Simulation summary

Compound, Symmetry, System, Theory, Remark, Result, experiment
MgZnSi2O6, R3, -, rigid-ion Morse (force field), -, shear modulus (VRH average) 78.39 GPa; Young's modulus (Voigt–Reuss–Hill average) 207.2 GPa; stiffness matrix element C11 369.4 GPa; stiffness matrix element C12 160.0 GPa; stiffness matrix element C13 82.17 GPa; stiffness matrix element C33 364.0 GPa, -
Na2K2PBr, "P4mm, no. 99", -, LDA, without LO-TO splitting, maximum zone-center phonon frequency (no LO-TO splitting) 265 cm^-1, -
Co3Li4OF8, "Cm, no. 8", under biaxial strain of -2% in the (100) plane, SevenNet-0 (machine-learned potential), -, energy difference ΔE with respect to the unstrained lattice 2.872 meV atom⁻¹; ⟨σ_∥⟩ (tension positive) -2.354 GPa, -
W3MoSi8, C2/m, -0.75% uniaxial strain along [010], GGA-PBEsol, -, mean atomic volume 13 Å3/atom, -
PtMnTe2, "P-3m1, no. 164", -, MACE-MPA-0 (machine-learned potential), -, ΔE_f -0.2 eV/atom, -
SnZrTi2O8, "I-4, no. 82", uniaxially strained by -1.2% along [001], rigid-ion Morse (force field), -, energy difference ΔE with respect to the unstrained lattice 0.982 meV atom⁻¹; uniaxial tensile stress (negative in compression) -2.468 GPa, -
Ba3ZrTi2O9, P-3m1, -, rigid-ion Morse (force field), -, mean atomic volume 13 Å3/atom, -
Zn7S4Se3, R3m, -, PET-OMat-S (machine-learned potential), -, lowest Γ-point phonon frequency excluding acoustic modes (imaginary reported as negative) 31.75 cm^-1, -
Rb2O, "R-3m, no. 166", with the lattice vectors of Cs2O, PBE0, -, computed E_gap 1.5 eV, -
AlGa5P4As2, "Cm, no. 8", -, GGA-PBEsol, doubtful, mean electronic dielectric constant ε_∞ 10.97; orientationally averaged refractive index in the long-wavelength limit 3.313, -
rocksalt CdTe, "Fm-3m, no. 225", -, PBEsol+U, -, DOS within ~0.2 eV of E_F 0.458 states/eV per atom; average electron speed at the Fermi level 5.580 10⁵ m/s, -
GeCS4, I-4, -, r²SCAN, -, ΔE_f 0.1 eV/atom, -
AlSb, F-43m, +2% biaxial strain in the (111) plane, GW (G0W0 from PBE), -, computed E_gap 1.4 eV, "unstrained AlSb (zincblende, F-43m): band gap 1.6 eV (0 K)"
GaS, "R3m, no. 160", -, PBE+D3(BJ), -, mean atomic volume 21 Å3/atom, GaS (P63/mmc): volume 21.57 Å³/atom (diffraction)
WNbC, "P3m1, no. 156", -, GGA-PBEsol, -, DOS within ~0.2 eV of E_F 0.364 states/eV per atom; average electron speed at the Fermi level 6.230 10⁵ m/s, -
Mg6GaSn, P4/mmm, -, SevenNet-0 (machine-learned potential), without LO-TO splitting, maximum zone-center phonon frequency (no LO-TO splitting) 219 cm^-1, -
CuPt-ordered Ga0.5Al0.5As, -, -, r2SCAN+D4, -, polycrystalline transverse sound velocity 3.204 km s⁻¹; elastic Debye temperature θ_D 374.6 K, -
Mn2Sb2Te5, P-3m1, spins alternating (10-11) planes, HSEsol, -, computed E_gap 0.4 eV, -
Cr2CoGa, Fm-3m, at 6 GPa, RPBE, -, DOS within ~0.2 eV of E_F 1.117 states/eV per atom; average electron speed at the Fermi level 1.856 10⁵ m/s; near-E_F spin polarization 63.71 %; largest atomic spin magnetic moment 2.279 μB, -
Ti2TaHf3N6, "C2/m, no. 12", under biaxial strain of -3% in the (001) plane, r²SCAN, -, computed E_gap 0.0 eV, -
HgZnMgTe3, "Imm2, no. 44", "(001) in-plane biaxial strain of +2%, no out-of-plane cell relaxation", r²SCAN, -, mean distance to the closest neighbouring atom 2.774 angstrom; shortest Hg–neighbor distance in the first coordination shell 2.862 angstrom; distance from Hg to its farthest first-shell neighbor 2.873 angstrom, -
ZnIn2Se4, I-4, -2% biaxial strain in the (001) plane, GLLB-SC, -, computed E_gap 1.9 eV, "unstrained ZnIn2Se4 (defect chalcopyrite, I-4): band gap 1.82 eV (298 K)"
CoTiSi, "Pnma, no. 62", -, GGA-PBEsol, -, DOS within ~0.4 eV of E_F 0.767 states/eV per atom, -
CuRuTi2, "P4/mmm, no. 123", -, WC, -, DOS within ~0.2 eV of E_F 0.962 states/eV per atom; average electron speed at the Fermi level 2.640 10⁵ m/s, -